rev-vdW-DF2 gives MnGe2Cl6 (C2/m, monoclinic) a highest spin magnetic moment among all atomic sites of 4.403 Bohr magnetons.
r²SCAN gives BaPbUCoO6 (F-43m, cubic) a highest spin magnetic moment among all atomic sites of 2.560 Bohr magnetons.
GGA-PBEsol predicts that Bi substituting for Sn in Sr4HgSn2 (R-3m) (1 in 8) has a highest spin magnetic moment among all atomic sites of 0.032 Bohr magnetons.
r²SCAN gives the (100) face of NaCuF3 (sodium trifluorocuprate) (Pnma, orthorhombic) (8.3 Å thick film) a highest spin magnetic moment among all atomic sites of 0.782 Bohr magnetons.
r2SCAN+SOC gives KMoPO5Cl (P4/nmm, tetragonal) a highest spin magnetic moment among all atomic sites of 0.885 Bohr magnetons and a magnitude of the largest atomic orbital magnetic moment of 0.030 Bohr magnetons. When KMoPO5Cl (C2/m) is measured, the ordered moment is 0.54 μB (for Mo, 1.5 K, neutron powder diffraction).
BLYP gives MgV2ZrO6 (magnesium vanadium zirconium oxide) (R3, rhombohedral) a highest spin magnetic moment among all atomic sites of 1.814 Bohr magnetons.
HSE predicts that Na2PuCl6 (sodium plutonium chloride) (C2/m, monoclinic) has a highest spin magnetic moment among all atomic sites of 4.245 Bohr magnetons.
r²SCAN gives the (010) surface of PbCuF4 (C2/m) (8.6 Å film) a highest spin magnetic moment among all atomic sites of 0.751 Bohr magnetons.
EV93 predicts that a film with its surfaces parallel to the (001) planes of Ni2PtF8 (nickel platinum fluoride) (ca. 8 Å thick, in the ordered crystal's own setting, outermost F sites occupied by H) has a highest spin magnetic moment among all atomic sites of 1.751 Bohr magnetons.
HSE gives neutral antisite Ni on the Fe sublattice in Fe-Pd-Ni compound FePd2Ni5 (Pbam, orthorhombic) (32-atom supercell) a highest spin magnetic moment among all atomic sites of 3.571 Bohr magnetons.
HSE gives NiGaSn2O6 (nickel gallium tin oxide) (R3, rhombohedral) a highest spin magnetic moment among all atomic sites of 1.661 Bohr magnetons.
r²SCAN predicts that the (100) face of Li2TlMnBr6 (lithium thallium manganese bromide) (P-1, triclinic) (15.6 Å thick film) has a highest spin magnetic moment among all atomic sites of 3.933 Bohr magnetons.
PBEsol+SOC predicts that GdDyV2O8 (gadolinium dysprosium vanadium oxide) (I-4m2, tetragonal) has a highest spin magnetic moment among all atomic sites of 6.741 Bohr magnetons and a magnitude of the largest atomic orbital magnetic moment of 2.544 Bohr magnetons.
PBEsol+U gives HfMnO4 (hafnium manganese oxide) (P2/c, monoclinic) (remark: not the ground state) a highest spin magnetic moment among all atomic sites of 3.084 Bohr magnetons.
HSE gives the (001) face of BaAgCrTe3 (barium silver chromium telluride) (P21/m, monoclinic) (9.5 Å thick film) a highest spin magnetic moment among all atomic sites of 3.581 Bohr magnetons.
r²SCAN predicts that Mn4SnO8 (C2/m) (remark: not the ground state) has a highest spin magnetic moment among all atomic sites of 3.512 Bohr magnetons.
r2SCAN+rVV10 gives Ca2MnBr6 (calcium manganese bromide) (P-31m, trigonal) a highest spin magnetic moment among all atomic sites of 4.622 Bohr magnetons.
PBEsol+SOC predicts that NaLi3NpO5 (Cm) has a highest spin magnetic moment among all atomic sites of 0.957 Bohr magnetons, a magnitude of the largest atomic orbital magnetic moment of 0.623 Bohr magnetons and a mixing energy relative to Na4NpO5 and Li4NpO5 in the I4/m structure of 28.46 meV/atom.
GGA-PBEsol gives the (001) surface of alpha-TeVO4 (P21/c) (6.0 Å film) a highest spin magnetic moment among all atomic sites of 0.673 Bohr magnetons.
r²SCAN predicts that the (110) face of K2PuCl6 (potassium plutonium chloride) (C2/m, monoclinic) (17.6 Å thick film) has a highest spin magnetic moment among all atomic sites of 4.333 Bohr magnetons.
HSE gives the (11-20) surface of BaNbRhO6 (P312) (7.9 Å film) a highest spin magnetic moment among all atomic sites of 0.381 Bohr magnetons.
GGA-PBEsol gives substitutional S on the Cl site in K4HClBr2 (P2/m, monoclinic) (1 out of 4) (remark: doubtful: differences from other cells or methods may come from unequal k-meshes, smearings or other settings) a highest spin magnetic moment among all atomic sites of 0.477 Bohr magnetons.
HSEsol gives the (010) face of MnFeS3 (manganese iron sulfide) (P21/m, monoclinic) (6.5 Å thick film) a highest spin magnetic moment among all atomic sites of 3.275 Bohr magnetons.
r2SCAN+rVV10 gives Mg5MnS6 (magnesium manganese sulfide) (C2/m, monoclinic) a highest spin magnetic moment among all atomic sites of 4.495 Bohr magnetons.